{"formula": "HfSnO4", "sg": "P-3m1", "case": "-2% biaxial strain in the (0001) plane", "xc": "HSE06@PBE", "calculated band gap [eV]": 4.06}
{"formula": "Sn", "sg": "Pm-3m, cubic", "measured": "Sn (β, I41/amd): bulk modulus 55.081 GPa (isothermal)", "xc": "PET-OMAD-S (machine-learned potential)", "bulk modulus [GPa]": 50}
{"formula": "FeNiB", "sg": "Ima2, orthorhombic", "case": "at 4 GPa", "xc": "PBEsol", "lattice constant a [Å]": 4.172, "lattice constant b [Å]": 4.977, "lattice constant c [Å]": 4.950, "density [g/cm³]": 8.100, "mean distance to the nearest neighbour [Å]": 2.107, "shortest distance from B to its first shell of neighbours [Å]": 2.086}
{"formula": "CdI2-type TiTe2", "case": "-2.4% biaxial strain in the (0001) plane", "measured": "unstrained TiTe2 (P-3m1): a = 3.777, c = 6.498 Å (diffraction structure refinement), density 6.28 g/cm³", "xc": "r²SCAN+D3(BJ)", "lattice constant a [Å]": 3.688, "lattice constant c [Å]": 6.694, "density [g/cm³]": 6.382, "mean distance to the nearest neighbour [Å]": 2.747, "shortest distance from Ti to its first shell of neighbours [Å]": 2.747, "longest distance from Ti to its first shell of neighbours [Å]": 2.747}
{"formula": "Cd2Bi", "sg": "P6/mmm, hexagonal", "xc": "PBE", "remark": "without LO-TO splitting", "highest zone-center phonon [cm⁻¹]": 122}
{"formula": "Au", "sg": "Fm-3m", "measured": "shear modulus 28 GPa (fcc, polycrystal), Young's modulus 81 GPa (hard), C11 187 GPa (single crystal, 298 K), C12 157 GPa (single crystal, 298 K, adiabatic)", "xc": "r2SCAN", "density of states within about 0.2 eV of the Fermi level [states/eV per atom]": 0.271, "mean Fermi velocity [10⁵ m/s]": 14.21, "shear modulus (Hill average) [GPa]": 18.76, "Young's modulus (Hill average) [GPa]": 54.09, "elastic constant C11 [GPa]": 169.5, "elastic constant C12 [GPa]": 147.2}
{"formula": "ordered W0.5Mo0.5O3", "case": "nanosheet, +2.4% biaxial strain in its plane", "xc": "PBE", "remark": "doubtful", "work function [eV]": 7.86}
{"formula": "HfZrVN3", "sg": "P3m1, trigonal", "xc": "SevenNet-l3i5 (machine-learned potential)", "bulk modulus [GPa]": 226}
{"formula": "SiO2", "sg": "P6222, hexagonal", "case": "+1.5% uniaxial strain along [1-100], other dimensions held", "measured": "unstrained SiO2 (amorphous, fused silica): band gap 9.0 eV (298 K)", "xc": "r²SCAN+D3(BJ)", "calculated band gap [eV]": 6.24}
{"formula": "ZrPtSi", "sg": "Pnma, orthorhombic", "case": "-3% biaxial strain in the (001) plane", "xc": "PBEsol", "remark": "without LO-TO splitting", "highest zone-center phonon [cm⁻¹]": 403}
{"formula": "Pb2BiTaO6", "sg": "Amm2, orthorhombic", "case": "-2.25% biaxial strain in the (001) plane", "xc": "GLLB-SC", "calculated smallest direct gap [eV]": 3.049}
{"formula": "WCrO6", "sg": "P21/m, monoclinic", "xc": "rev-vdW-DF2", "shortest distance from O to its first shell of neighbours [Å]": 1.585, "longest distance from O to its first shell of neighbours [Å]": 2.086}
{"formula": "Ni2HgGe", "sg": "Fm-3m", "xc": "PBEsol", "density of states within about 0.2 eV of the Fermi level [states/eV per atom]": 0.548, "mean Fermi velocity [10⁵ m/s]": 5.315}
{"formula": "Ge9Si7", "sg": "Pm", "case": "-1.2% biaxial strain in the (100) plane", "xc": "PBEsol", "volume [Å³ per atom]": 21.2}
{"formula": "ordered PbHf0.5Ti0.5O3", "sg": "P4/mmm, tetragonal", "xc": "LDA", "calculated smallest direct gap [eV]": 1.533}
{"formula": "TiMoTe4", "sg": "P21/m, monoclinic", "xc": "SCAN", "calculated band gap [eV]": 0.00}